First-principles data

[MACE-MPA-0 (machine-learned potential)] NbTaO4 in P2_1/c, no. 14: mean atomic volume = 12 Å3/atom
[DFT (PBE)] GaInN2 in Pmn2_1, no. 31, +2% (001) biaxial strain: mean atomic volume = 14 Å3/atom
[DFT (r2SCAN)] FeCo2Si6 in P-3m1: heat of formation = -0.3 eV atom⁻¹
[MACE-MPA-0 (machine-learned potential)] PrLa3O4Cl4 in I4mm, no. 107: modulus of rigidity (Hill average) = 30.24 GPa, aggregate Young's modulus Y (VRH) = 79.38 GPa, C11 = 139.8 GPa, C12 = 43.01 GPa, C13 = 50.66 GPa, C33 = 82.87 GPa
[PET-MAD-S 1.6 (machine-learned potential)] In6N2As3Sb in P3m1, no. 156: K_0 = 65 GPa
[DFT (PBEsol)] Ga2ScAlO6 in P1, +0.5% biaxial strain in the (100) plane: longest Al–X distance (X = first-shell neighbor) = 2.086 angstrom, ε_zz (z normal to the (100) plane) = -0.532 %
[DFT (PBEsol)] Ga2InN3 in P3m1, no. 156, -2% (0001) biaxial strain: strain energy = 11.88 meV/atom, half-trace of the in-plane stress tensor (compression negative) = -7.235 GPa
[DFT (PBE)] LuYLa2O6 in Pm, no. 6, uniaxial [010] strain of -3.6%, laterally clamped: uniaxial tensile stress (negative in compression) = -7.703 GPa
[PET-OMat-S (machine-learned potential)] Pt4GeSi3 in Pm, no. 6, +1.2% (100) biaxial strain: mean atomic volume = 16 Å3/atom
[hybrid DFT (HSE06)] Bi4S3Te3, freestanding sheet: theoretical VBM–CBM gap = 0.9 eV
[DFT (PBEsol)] wurtzite InN in P63mc, +1% biaxial strain in the (0001) plane (remark: doubtful: the gap is so narrow that the bands may be crossed or inverted): theoretical E_g (direct) = 0.033 eV; vs experiment: unstrained InN (wurtzite, P63mc): band gap = 0.7 eV (298 K, approximate)
[PET-MAD-S 1.6 (machine-learned potential)] Al4PAs3 in Pmm2, no. 25: heat of formation = -0.6 eV atom⁻¹
[RPBE+D3] Li3PS4 in I-42m, no. 121, -1% axial strain in the [110] direction (remark: doubtful): conduction-band effective mass = 1.18 m₀
[DFT (PBEsol)] GaInO3 in Cm, no. 8, -1.6% (010) biaxial strain: strain energy = 4.760 meV/atom, half-trace of the in-plane stress tensor (compression negative) = -3.991 GPa
[r2SCAN+SOC] TiHf3O8 in I-42m, no. 121: mean atomic volume = 11 Å3/atom
[DFT (PBEsol)] W2CoTa in F-43m, no. 216, +1% (001) biaxial strain (remark: not the ground state): density ρ = 16.73 g/cm³, mean NN distance = 2.696 angstrom, shortest W–neighbor distance in the first coordination shell = 2.696 angstrom, longest W–X distance (X = first-shell neighbor) = 2.696 angstrom, ε_zz (z normal to the (001) plane) = -1.127 %
[SevenNet-0+D3(BJ) (machine-learned potential)] Mn2Cd2SeTe3 in Cm, no. 8, +3% (001) biaxial strain: strain energy = 5.285 meV/atom, half-trace of the in-plane stress tensor (compression negative) = 0.880 GPa
[MACE-MPA-0 (machine-learned potential)] cubic perovskite MnSrO3, at 4.5 GPa: v_L (polycrystal) = 6.945 km s⁻¹, polycrystalline transverse sound velocity = 4.084 km s⁻¹, θ_D from elastic constants = 600.9 K
[WC] FeCs3F6 in Fm-3m, no. 225: maximum site-projected spin moment = 4.176 μB
[SevenNet-0 (machine-learned potential)] CsCl-type GaNi, -2% (110) biaxial strain: mean atomic volume = 12 Å3/atom; vs experiment: unstrained GaNi (Pm-3m): volume = 12.02 Å³/atom (diffraction)
[DFT (PBEsol)] ZnCdS2 in P3m1, no. 156, P3m1-type order, 50% pairs of dissimilar atoms: configurational energy relative to the ordered P3m1 structure containing 25% unlike pairs = 0.131 meV/atom
[LAK] Zn5S3SeTe in Imm2, -1.5% biaxial strain in the (001) plane: mean atomic volume = 22 Å3/atom
[DFT (PBE)] CuCoSbP in P3m1, no. 156, +2% (11-20) biaxial strain: theoretical VBM–CBM gap = 0.0 eV
[DFT (r2SCAN)] Al8P2As3Sb3 in P3m1, no. 156, +2.4% axial strain in the [0001] direction: strain energy = 5.930 meV/atom, uniaxial tensile stress (negative in compression) = 3.209 GPa
[PBE+SOC] TaC in P-6m2, no. 187, at the lattice parameters of MoC: N(E) within ~0.2 eV of E_F = 0.691 states/eV per atom, mean Fermi speed = 4.205 10⁵ m/s
[PBEsol+D3] Al4Se3S in P3m1, no. 156: mean atomic volume = 23 Å3/atom
[PBE+D3(BJ)] zinc-blende CdSe in F-43m, +0.75% biaxial strain in the (111) plane: mean atomic volume = 29 Å3/atom; vs experiment: unstrained CdSe (P63mc): volume = 28.05 Å³/atom (diffraction)
[GFN1-xTB (tight binding)] AlGa5P4As2 in Cm, no. 8: mean atomic volume = 23 Å3/atom
[PET-OMat-S (machine-learned potential)] Ni3Pt3Si2 in Pmmm, no. 47: heat of formation = -0.4 eV atom⁻¹
[PBE+D3(BJ)] Mo3WS2Se6 in Cm, no. 8, -4.5% (100) biaxial strain: mean atomic volume = 18 Å3/atom
[DFT (PBEsol)] YGa2InN4 in P3m1, no. 156: C13 = 94.94 GPa, C33 = 263.3 GPa, C44 = 17.46 GPa
[DFT (PBEsol)] Ti2N2O in Cmc2_1, no. 36, biaxially strained by -3% in the (100) plane, cell otherwise fixed: conduction-band effective mass = 1.24 m₀